{"compound": "Y2GeAs", "space_group": "Cmcm", "system": "(001) surface, 7.9 Å film", "method": "DFT-r2SCAN", "γ_surf [J/m²]": 1.25}
{"compound": "Nb1 Sn1 Ti1 V1", "space_group": "F-43m, No. 216", "method": "DFT-r2SCAN", "remark": "doubtful", "average volume per atom [Å³ per atom]": 17.3}
{"compound": "Co1 Sc1 Si2 Zr1", "space_group": "C2/m, No. 12", "method": "vdW-DF3-opt1", "near-Fermi-level density of states (DOS, window half-width ≈ 0.2 eV) [states/eV per atom]": 0.558}
{"compound": "Cd8 Se5 Te3", "space_group": "P3m1, No. 156", "system": "neutral vacant cadmium site (site 2 of 8), 48 atoms/cell", "method": "DFT-r2SCAN", "average outward displacement of the defect's nearest neighbors [Å]": -0.313, "greatest distance moved by any host atom [Å]": 0.325}
{"compound": "Ge7 Si7 Sn2", "space_group": "Pm, No. 6", "system": "substitutional phosphorus impurity at the tin site (next to 3 Ge and 1 Si), 1 out of 4", "method": "SevenNet-0 (machine-learned potential)", "ΔE_sub [eV]": -0.23}
{"compound": "Li3 O4 V1", "space_group": "P2/c, No. 13", "method": "LAK", "remark": "doubtful: it includes the strain energy of another functional's geometry", "enthalpy of formation [eV atom⁻¹]": -2.56}
{"compound": "C49 TiSi2", "method": "DFT-HSE06", "theoretical Eg [eV]": 0.00, "measured": "band gap = 0 eV (C49, metallic, no gap)"}
{"compound": "Ag2SeO3", "space_group": "P21/c", "method": "DFT-HSE06", "a [Å]": 4.956, "cell parameter along the b axis [Å]": 10.43, "c [Å]": 7.208, "measured": "a = 4.854, b = 10.332, c = 6.956 Å (diffraction, on the paper's own axes)"}
{"compound": "Al3 As4 Ga4 P3", "space_group": "R3m, No. 160", "system": "substitutional germanium impurity at the gallium site (site 1 of 4), 25% Ge doping", "method": "DFT-HSE06", "theoretical largest energy gap near the Fermi level [eV]": 0.227, "theoretical electronic gap between occupied and empty levels [eV]": 0.000}
{"compound": "Au1 Ir1 Nb3 V3", "space_group": "R3, No. 146", "method": "DFT-r2SCAN", "enthalpy of formation [eV atom⁻¹]": -0.27}
{"compound": "ThMn12-type Be12Ti", "system": "substitutional hafnium impurity at the titanium site, 1 out of 4", "method": "DFT-r2SCAN", "near-Fermi-level density of states (DOS, window half-width ≈ 0.4 eV) [states/eV per atom]": 0.184}
{"compound": "K2LiScCl6", "space_group": "I4/m", "system": "(100) surface, 13.8 Å film", "method": "DFT-HSE06", "theoretical Eg [eV]": 4.94}
{"compound": "In2GaAl2As5", "space_group": "Imm2", "system": "(010) surface, 6.2 Å film", "method": "DFT-HSE06", "⟨dNN⟩ [Å]": 2.501, "vertical distance between the film's topmost and bottommost nuclei [Å]": 4.711, "shortest nearest-neighbor distance [Å]": 2.448}
{"compound": "Al2 Mg2 S2 Se3", "space_group": "P-3m1, No. 164", "system": "isolated sheet, 1 layer thick", "method": "rVV10", "electron affinity χ [eV]": 3.56}
{"compound": "In1 La2 Zn2(100) slab", "space_group": "P4/mbm, No. 127", "system": "10.8 Å thick layer", "method": "AM05", "work function φ [eV]": 2.08}
{"compound": "Y3RuGa3Ge2", "space_group": "P31m", "system": "neutral Y vacancy, 27-atom cell", "method": "DFT-PBEsol", "near-Fermi-level density of states (DOS, window half-width ≈ 0.4 eV) [states/eV per atom]": 0.443}